DFT results

Within HSE06, Ti3V2C3N2 in I4/mmm, No. 139 (lattice parameters set to Hf3V2C3N2 values) is found to have a DOS near EF (about ±0.2 eV) of 0.392 states/eV per atom.
CdSnBi2 in Fm-3m (at 3 GPa) was studied in HSEsol, where its DOS near EF (about ±0.2 eV) equals 0.500 states/eV per atom and its mean Fermi speed equals 9.880 10⁵ m/s.
Si (elemental silicon) in P43212, No. 96 was studied in PBEsol, where its bulk modulus equals 77 GPa. Experiment gives Si (diamond, Fd-3m) a bulk modulus of 99 GPa.
TaIrGe in P-43m, No. 215 was studied in HSE06, where its calculated band gap equals 0.00 eV. Experimentally, TaIrGe (cubic half-Heusler (LiAlSi-type), F-43m) has a band gap of 1.64 eV (ceramic, 300 K, UV-vis diffuse reflectance).
YRh3B2 in P6/mmm, No. 191 was studied in r2SCAN+rVV10 (remark: doubtful: it includes the strain energy of another functional's geometry), where its formation energy equals -0.77 eV per atom.
Within PET-OMat-S (machine-learned potential), Hf4MnFe3 in P4/mmm, No. 123 (at p = 8 GPa) is found to have an average volume per atom of 14.8 A^3/atom.
TaNb2MoAs4 in Pmm2, No. 25 was studied in SCAN (remark: doubtful: it includes the strain energy of another functional's geometry), where its formation energy equals -0.57 eV per atom.
Within HSE06, TaW7 in P4/mmm, No. 123 is found to have a calculated band gap of 0.00 eV.
CsVAs2O7 in C2, No. 5 ((010) biaxial strain, ε = +1.5%) was studied in HSE06, where its maximum atom-resolved spin moment equals 1.875 μB.
C14H14Cl2HgN2O in P-1, No. 2 was studied in HSE06+D3, where its average volume per atom equals 11.2 A^3/atom. In experiments on it, the volume is 11.55 Å³/atom (293 K, diffraction).
Within PBEsol, Ag5Au3 in P2/m is found to have an average volume per atom of 16.8 A^3/atom.
Within PBEsol, NaSrRhF6 in P312, No. 149 (biaxially strained by +2.4% in the (0001) plane, cell otherwise fixed) is found to have an E(ε) − E(0) of 6.524 meV/atom and a ⟨σ∥⟩ (tension positive) of 2.802 GPa.
MgScIr4 in F-43m, No. 216 (uniaxial ε_[111] = +1%, ε⊥ = 0) was studied in r2SCAN, where its calculated band gap equals 0.00 eV.
Al3Mo5 in Imm2, No. 44 was studied in BEEF-vdW, where its DOS near EF (about ±0.2 eV) equals 0.769 states/eV per atom.
CoGaAl2 in Cmcm (-1% biaxial strain in the (010) plane) was studied in PBEsol, where its average volume per atom equals 13.7 A^3/atom.
Na2La2SbCl5 in I4/mmm, No. 139 was studied in evGW@r2SCAN, where its calculated band gap equals 0.61 eV.
Within r2SCAN, Cs2PdTeO6 in P-3m1, No. 164 (remark: doubtful) is found to have a hole effective mass (harmonic mean over directions) of 5.726 mₑ.
C12H24N2S2 in P-1, No. 2 (at p = 4.5 GPa) was studied in evGW0@r2SCAN, where its calculated minimum direct energy gap equals 4.375 eV.
Zr2Ta2C3 in C2/m, No. 12 was studied in r2SCAN, where its bulk modulus equals 226 GPa.
Na2ZnSiS4 in I-4, No. 82 (at p = 2 GPa) was studied in r2SCAN, where its me* equals 0.31 mₑ.
Within MACE-MPA-0+D3(BJ) (machine-learned potential), Zn4SSe2Te in P-4m2, No. 115 (remark: without LO-TO splitting) is found to have a highest-frequency Γ mode without LO–TO splitting of 289 cm^-1.
Within PBEsol, Ir8Si in I4/mmm is found to have a DOS near EF (about ±0.2 eV) of 1.114 states/eV per atom, an arithmetic mean of the Voigt and Reuss shear moduli of 132.7 GPa, a VRH-averaged elastic modulus E of 354.0 GPa, an elastic stiffness coefficient c11 of 592.0 GPa, an elastic stiffness coefficient c12 of 224.3 GPa and an elastic stiffness coefficient c13 of 259.0 GPa.
Within r2SCAN+D3(BJ), CuNCO in P21/m (remark: doubtful) is found to have a me* of 1.47 mₑ.
Within LDA, Co5Al6 in Immm, No. 71 (remark: doubtful: it includes the strain energy of another functional's geometry) is found to have a formation energy of -0.56 eV per atom.